Simulation summary

| crystal | symmetry | theory | remark | net magnetic moment [μB/atom] | experimental value |
|---|---|---|---|---|---|
| ReCo₂ | Fd3̄m, No. 227 | r2SCAN meta-GGA | - | 1.28 | - |
| half-Heusler ScPdSb | F-43m | r2SCAN meta-GGA | - | 0.00 | - |
| cryolite-type potassium hexafluoroyttrate | P2₁/c, No. 14 | r2SCAN+rVV10 | - | 0.00 | - |
| ordered MgTe₀.₂₅Se₀.₇₅ | R3̄m, No. 166 | r2SCAN+rVV10 | - | 0.00 | - |
| Y2Ge3 | Immm | r2SCAN meta-GGA | - | 0.00 | - |
| YZrF7 | P21 | r2SCAN meta-GGA | - | 0.00 | - |
| Rb₂PbSe₂ | P2₁/c, No. 14 | r2SCAN+rVV10 | - | 0.00 | - |
| Lu₄CoGe₈ | Pmm2, No. 25 | r2SCAN meta-GGA | - | 0.00 | - |
| Cu₂GeSe₂S | Cmc2₁, No. 36 | r2SCAN meta-GGA | - | 0.00 | - |
| Li₃FeAl₂O₆ | C2/m, No. 12 | r2SCAN+U | - | 0.00 | - |
| VMn₂NiP₂ | Pmc2₁, No. 26 | r2SCAN meta-GGA | - | 0.00 | - |
| Ca₂PdGa₃ | Cm, No. 8 | r2SCAN meta-GGA | - | 0.00 | - |
| ScFeGe | P6̄2m, No. 189 | r2SCAN meta-GGA | - | 0.00 | - |
| Sc₃VO₆ | R3̄, No. 148 | r2SCAN+U+rVV10 | the magnetic order is undecided | 0.20 | - |
| Ag₂GaAlSe₄ | I4̄, No. 82 | HSE06 hybrid DFT | - | 0.00 | - |
| iron germanide | P4/mmm, No. 123 | r2SCAN meta-GGA | - | 0.00 | FeGe (cubic B20, P213): saturation moment per atom 0.5 μB |
| In₂SnTe | I4̄2d, No. 122 | HSE06 hybrid DFT | - | 0.00 | - |
| Dy₂IrGa₃ | P6₃/mmc, No. 194 | r2SCAN meta-GGA | 4f moments left out; the magnetic order is undecided | 0.05 | - |
| SrRuO₄ | I4₁/a, No. 88 | r2SCAN meta-GGA | - | 0.00 | - |
| tantalum monoxide | Pm3̄m, No. 221 | r2SCAN meta-GGA | - | 0.00 | - |
| Mn₆FeGaN₂ | Fm3̄m, No. 225 | r2SCAN meta-GGA | - | 0.00 | - |
| LaAl₄ | I4/mmm, No. 139 | r2SCAN meta-GGA | - | 0.00 | - |
| Fe₂Co₃ | I4/mmm, No. 139 | OFR2 | - | 2.13 | - |
| Li₃CaCuN₂ | Imma, No. 74 | r2SCAN meta-GGA | - | 0.00 | - |